Volume, by material and method

Gd2PtAl6Si4 (R-3m). Calculations give 19.62 Å³/atom with DFT (r2SCAN), 19.82 Å³/atom with PBE+U and 19.81 Å³/atom with DFT-PBE. In the lab it is 19.64 Å³/atom (293 K, diffraction).

Li2AgSn (Fm-3m). Calculations give 17.04 Å³/atom with DFT (r2SCAN), 15.63 Å³/atom with DFT (LDA) and 17.39 Å³/atom with DFT-PBE. Experiment gives 17.68 Å³/atom (diffraction).

Pb2Cu3B4O11 (P2/c). Calculations give 11.78 Å³/atom with DFT (r2SCAN) and 11.8 Å³/atom with r²SCAN+U. Experiment gives 11.62 Å³/atom (153 K, diffraction).

ZrVSi (P4/nmm). Calculations give 16.4 Å³/atom with DFT-PBE, 16.12 Å³/atom with hybrid DFT (HSE06) and 15.93 Å³/atom with DFT-PBEsol. Experiment gives 16.41 Å³/atom (diffraction).

χ-phase Zr5Re24. Calculations give 15.93 Å³/atom with DFT (r2SCAN). Experiment gives 15.47 Å³/atom (diffraction).

Ce5C2Cl9 (P-1). Calculations give 24.32 Å³/atom with r²SCAN+U. In the lab it is 23.93 Å³/atom (diffraction).

C2H6NI2 (P-1). Calculations give 14.37 Å³/atom with r²SCAN+D3(BJ), 15.14 Å³/atom with DFT (r2SCAN) and 16.16 Å³/atom with hybrid DFT (HSE06). In the lab it is 14.74 Å³/atom (295 K, diffraction), 14.74 Å³/atom (295 K, diffraction) and 14.31 Å³/atom (85 K, diffraction).

C7H8O2S (P-1). Calculations give 9.35 Å³/atom with r²SCAN+rVV10, 9.51 Å³/atom with rVV10 and 9.859 Å³/atom with HSE06+D3. In the lab it is 10.32 Å³/atom (293 K, diffraction).

defect chalcopyrite CdIn2Te4 (I-4). Calculations give 36.3 Å³/atom with PBE0, 36.42 Å³/atom with hybrid DFT (HSE06) and 36.36 Å³/atom with DFT (r2SCAN). Measurements give 34.10 Å³/atom (diffraction).

KSmPdO3 (C2/m). Calculations give 15.01 Å³/atom with DFT-PBEsol, 15.27 Å³/atom with DFT (r2SCAN) and 15.34 Å³/atom with hybrid DFT (HSE06). Experiment gives 15.23 Å³/atom (294 K, diffraction).

Li2ZnGeS4 (Pc). Calculations give 20.05 Å³/atom with DFT (r2SCAN), 19.76 Å³/atom with r²SCAN+rVV10 and 20.22 Å³/atom with hybrid DFT (HSE06). Experiment gives 19.84 Å³/atom (296 K, diffraction).

Ba4Bi3 (I-43d). Calculations give 40.22 Å³/atom with DFT (LDA), 41.15 Å³/atom with DFT-PBEsol and 43.37 Å³/atom with DFT (r2SCAN). Measurements give 41.94 Å³/atom (diffraction).

K2Ge(IO3)6 (R-3). Calculations give 15.19 Å³/atom with DFT (r2SCAN). Measurements give 15.11 Å³/atom (diffraction).

Pt2Ga (Pmma). Calculations give 14.92 Å³/atom with DFT (r2SCAN). Measurements give 14.74 Å³/atom (diffraction).

C4N5S3Cl3 (P21/m). Calculations give 16.63 Å³/atom with r²SCAN+rVV10 and 17.05 Å³/atom with r²SCAN+D4. In the lab it is 17.36 Å³/atom (293 K, diffraction).

La3Si2O8Cl (C2/c). Calculations give 14.86 Å³/atom with DFT (r2SCAN). Measurements give 14.80 Å³/atom (diffraction).